Computed values

With DFT-LDA, we obtain for K2ZrO3 (potassium metazirconate) in Pnma (+4.5% shear strain between [001] and [010]) a harmonic mean of the directional hole effective masses of 2.443 m₀.
Calculations on SnTe2 in Fd-3m with PBE+D3 yield a mean density of states in a window of roughly ±0.4 eV centred on E_F of 0.553 states/eV per atom.
In the lab, WSe2 (P63/mmc) shows a highest zone-centre phonon of 310 cm⁻¹ (resonant Raman scattering). With GFN1-xTB (tight binding), we obtain for 2H-tungsten(IV) selenide in P63/mmc (remark: without LO-TO splitting) a highest optical phonon frequency at Γ of 311 cm^-1.
Calculations on Ni6BSi2 in P-62m with r²SCAN yield a theoretical bandgap energy of 0.00 eV.
Calculations on W2Mo2SSe7 in P3m1 (-0.5% biaxial strain in the (0001) plane) with GFN1-xTB (tight binding) yield a harmonic mean of the directional hole effective masses of 1.244 m₀, an E_strained − E_unstrained of 0.534 meV/atom and a mean biaxial stress (tension positive) of -0.917 GPa.
Calculations on GeInSb3S7 in P3m1 with rVV10 yield a ΔE_f of -0.43 eV/atom.
With rev-vdW-DF2, we obtain for WMoSb2I2 in P-6m2 a crystallographic density D_x of 8.828 g cm⁻³, a nearest-neighbor distance averaged over all atoms of 2.803 Å, an a-axis lattice constant of 3.398 Å, a c of 14.62 Å and a mean Sb-site bond distance (CN = 3) of 2.797 Å.
With GGA-PBEsol, we obtain for Co3Pd2Ge2Si3 in Cmmm (at 8 GPa) a volume per atom of 12.0 A^3/atom.
With optB88-vdW, we obtain for BiSbSe2Te in R3m a ΔE_f of -0.29 eV/atom.
Calculations on SrLa in Cmmm with PBEsol+U yield a theoretical bandgap energy of 0.00 eV.
With SevenNet-0 (machine-learned potential), we obtain for Hf2TiCN2 in P-3m1 a ΔE_f of -1.54 eV/atom.
With PBE+D3(BJ), we obtain for SbVS4 in P63/mmc a theoretical bandgap energy of 0.00 eV.